Task: estimate the DFT (r2SCAN) result for TlSe-type In0.5Ga0.5Se (I4/mcm, #140) (+0.75% biaxial strain in the (110) plane).
Answer: cell volume per atom 26.3 A^3/atom

Experiment gives Ba2YNbO6 (Fm-3m) a volume of 14.99 Å³/atom (diffraction).
Q: What does rev-vdW-DF2 give for Ba2YNbO6 (Fm-3m)?
A: The cell volume per atom is 15.4 A^3/atom.

When unstrained Na2CO3 (C2/m) is measured, the volume is 11.52 Å³/atom (diffraction).
Task: estimate the PBEsol+D3(BJ) result for natrite (sodium carbonate) (+0.75% biaxial strain in the (001) plane).
Answer: cell volume per atom 11.0 A^3/atom

When MnS (F-43m) at ambient pressure is measured, the volume is 21.95 Å³/atom (diffraction).
Q: What does DFT (PBEsol) give for hexagonal manganese sulfide (MnS) (P6_3/mmc, #194) (at 7.5 GPa)?
A: The cell volume per atom is 12.3 A^3/atom.